r2SCAN+rVV10 predicts that rhombohedral BiFeO3 (R3c, #161) (applied [1-100]–[0001] shear of +6.75%) has a theoretical E_gap of 1.86 eV.
HSE06 gives CoNiSn (P-62m, #189) a theoretical E_gap of 0.00 eV.
rVV10 gives ZrTi4O10 (P-3m1, #164) (remark: doubtful) an effective mass of electrons of 2.21 m_e.
r2SCAN gives La2Cu2CSi2 (C2/m, #12) an average distance from the Cu site to the atoms in its nearest-neighbour shell of 1.961 Å.
In experiments on C6N6O3 (P21/c) at ambient pressure, the volume is 13.90 Å³/atom (293 K, diffraction). rVV10 predicts that C6N6O3 (P21/c, #14) (4 GPa) has a V/N of 10.9 Å³/atom.
r2SCAN+D3(BJ) gives C6H2F4O2 (P21/c, #14) (2 GPa) (remark: doubtful) a directional harmonic mean hole mass ⟨1/mh*⟩⁻¹ of 6.097 m_e.
PBEsol gives Co3Ga2Al (I4/mmm, #139) a V/N of 11.4 Å³/atom.
HSE06 gives Sn3Mg2Se2Te3 (Immm, #71) (-1.5% (001) biaxial strain) a lattice parameter a of 4.147 Å, a length of lattice vector b of 6.101 Å, a cell length c of 21.59 Å, a mass per unit volume of 5.749 g/cc, a mean nearest-neighbour (NN) spacing of 2.885 Å and a distance from tellurium to the closest atom in its first coordination shell of 2.983 Å.
HSE06 gives WP4 (C2/c) (remark: doubtful: it includes the strain energy of another functional's geometry) an E_f of -0.31 eV atom⁻¹.
r2SCAN+rVV10 gives TiPtCo2 (P21/m, #11) an E_f of -0.45 eV atom⁻¹.
r2SCAN gives TaFe2B (Cmcm, #63) a B0 of 225 GPa.
r2SCAN+D3(BJ) predicts that AlBrI2 (P-1) (at 2 GPa) has a V/N of 33.7 Å³/atom.
PBEsol predicts that FeCo2Ge4 (C2/m) (+2.4% biaxial strain in the (001) plane) has a total magnetic moment per atom of 0.14 μB/atom.
HSE06 gives Mg2Pb3Se3S2 (Imm2, #44) (ε_[100] = +1.5%, uniaxial) a V/N of 25.1 Å³/atom.
PBEsol gives YGe3 (Cmcm, #63) (8 GPa) a density of electronic states g(E) within roughly 0.2 eV on either side of the Fermi level of 0.296 states/eV per atom.
HSE06 gives NbMoTe4 (Amm2, #38) (uniaxial ε_[100] = +1.6%, ε⊥ = 0) a density of electronic states g(E) within roughly 0.2 eV on either side of the Fermi level of 0.350 states/eV per atom.
PBEsol predicts that Sn6TeSe (Pmm2, #25) (-1.6% (010) biaxial strain) has a lattice parameter a of 4.254 Å, a length of lattice vector b of 6.055 Å, a cell length c of 16.73 Å, a mass per unit volume of 7.079 g/cc, a mean nearest-neighbour (NN) spacing of 2.960 Å and a distance from tin to the closest atom in its first coordination shell of 2.891 Å.
Stillinger-Weber (force field) predicts that Hg2Cd3S4Te (R3m, #160) ((10-10) in-plane biaxial strain of +2.25%, no out-of-plane cell relaxation) has an energy difference ΔE with respect to the unstrained lattice of 11.06 meV per atom and an average in-plane normal stress (+ tensile, − compressive) of 2.851 GPa.
SevenNet-0+D3(BJ) (machine-learned potential) predicts that HfTi2SiO8 (Immm) has a lowest ω_opt(Γ) (< 0 if imaginary) of 97.97 cm-1.
r2SCAN gives In4Sn4Bi3Sb (P-43m) a theoretical E_gap of 0.00 eV.
r2SCAN predicts that BeOsSi (I4mm, #107) has a directional harmonic mean hole mass ⟨1/mh*⟩⁻¹ of 0.298 m_e.
r2SCAN+rVV10 predicts that V2CrRh5 (Cm) has a total magnetic moment per atom of 0.39 μB/atom.
HSE06 gives UAuCu4 (F-43m, #216) (ε_[001] = +0.8%, uniaxial) (remark: not the ground state) a density of electronic states g(E) within roughly 0.2 eV on either side of the Fermi level of 0.508 states/eV per atom, a spin polarization near the Fermi level of 9.26 % and a largest on-site spin moment of 1.922 μ_B.
r2SCAN predicts that Ti2SiCrC4 (P3m1, #156) has a density of electronic states g(E) within roughly 0.2 eV on either side of the Fermi level of 0.102 states/eV per atom, a spin polarization near the Fermi level of 61.11 %, an isotropic shear modulus μ (Hill approximation) of 71.97 GPa, a Hill-averaged Young's modulus of 191.1 GPa, a C11 of 311.8 GPa and a C12 of 131.3 GPa.